Calculated properties

compound; symmetry; system; method; remark; result; experimental value
Al4PAs2Sb; Amm2; -; DFT-PBEsol; -; mean electron effective mass 0.14 electron masses; -
TaWC2; R-3m; -1.2% uniaxial strain along [1-100]; DFT-PBE; doubtful: the k-mesh, or the interpolation on it, may be too coarse; density of states within about 0.2 eV of the Fermi level 0.379 states/eV per atom; -
La2ZnTiO6; R-3; -3% (0001) biaxial strain; DFT (LDA); -; hole mass (harmonic mean over directions) 0.796 m_e; -
HfAlC2; R-3m; -; DFT-r2SCAN; -; volume 11.2 Å³ per atom; -
Os6Al2C; P4/mmm; lattice parameters set to Fe6Al2C values; DFT-PBE; -; density of states within about 0.2 eV of the Fermi level 0.704 states/eV per atom; -
Ta2WMo2; I4mm; +1.5% (001) biaxial strain; PET-OMat-S (machine-learned potential); -; volume 17.0 Å³ per atom; -
HfMoO5; Cm; Cm ordering, 71% unlike pairs; DFT-PBEsol; doubtful; mean electron effective mass 2.21 electron masses; -
GeC; F-43m; lattice parameters set to SiC values; DFT-r2SCAN; -; mean electron effective mass 0.31 electron masses; -
In3GaAs2Sb2; Cm; biaxially strained by +2.4% in the (010) plane, cell otherwise fixed; DFT-PBEsol; -; "energy relative to the unstrained cell 11.34 meV/atom; mean in-plane stress, positive in tension 2.641 GPa"; -
CrVO3; R-3; -; MACE-MPA-0 (machine-learned potential); -; volume 10.5 Å³ per atom; -
TaWMoN3; Amm2; -; DFT-PBEsol; -; density of states within about 0.2 eV of the Fermi level 0.446 states/eV per atom; -
SiO2; Cc; uniaxial strain ∥ [010]: +3%; DFT-PBE; doubtful; hole mass (harmonic mean over directions) 2.041 m_e; -
MnS; Fm-3m; -; CHGNet 0.3.0 (machine-learned potential); "not the ground state; without LO-TO splitting"; highest zone-center phonon frequency 186 cm⁻¹; MnS (rock salt, Fm-3m): highest zone-centre phonon 185 cm⁻¹ (infrared reflectance)
Cr2AgTe4; Fd-3m; -0.5% (001) biaxial strain; vdW-DF-cx; -; "density of states within about 0.4 eV of the Fermi level 0.322 states/eV per atom; spin polarisation near the Fermi level 37.80 %; largest spin moment on one atom 2.904 μB"; -
Li2TaNbO6; C2; uniaxial strain ∥ [001]: -1%; DFT-PBEsol; -; "lattice constant a 5.037 Å; lattice constant b 9.597 Å; lattice constant c 4.994 Å; density 5.407 g/cm³; mean distance to the nearest neighbour 1.980 Å; shortest distance from O to its first shell of neighbours 1.948 Å"; -
Zr4CAs4; I4/mmm; +1.5% biaxial strain in the (001) plane; DFT-PBEsol; -; "energy relative to the unstrained cell 4.524 meV/atom; mean in-plane stress, positive in tension 1.919 GPa"; -